First-principles data

Compound	Symmetry	Case	experiment	Functional	Remark	Volume [Å³/atom]
Mn<sub>7</sub>Pt	P-6m2	-	-	SevenNet-0 (machine-learned potential)	-	11.6
PbNiLuLi	F-43m	-	-	PBEsol	-	16.9
AlFeCu<sub>2</sub>O<sub>4</sub>	P-3m1	-	-	r²SCAN	doubtful: the run may have ended in a false, metastable or unconverged electronic or spin state	10.0
Ag<sub>3</sub>Ti<sub>2</sub>	I4/mmm	external pressure of 10 GPa	-	PBEsol	-	15.6
PtTiSe<sub>2</sub>Te<sub>2</sub>	P3m1	-3% [1-100] uniaxial strain	-	rev-vdW-DF2	-	24.0
AuIr<sub>3</sub>	P4/mmm	-	-	OFR2	-	14.9
Bi<sub>4</sub>Sc<sub>2</sub>O<sub>9</sub>	C2/m	-	-	PBEsol	-	16.0
W	Cccm	-	W (Im-3m): volume = 15.85 Å³/atom (298 K, diffraction)	r2SCAN+SOC	-	16.3
In2PdAu3Sn3	P3m1	-	-	r2SCAN+rVV10	-	22.8
IrSeSO8	Cm	-	-	r2SCAN+D3(BJ)	-	13.4
Al<sub>3</sub>PtNi<sub>2</sub>	P3m1	ε<sub>biax</sub> = +1% in the (10-10) plane	-	EAM (force field)	-	14.4
Kr	Im-3m	-	-	rev-vdW-DF2	-	46.5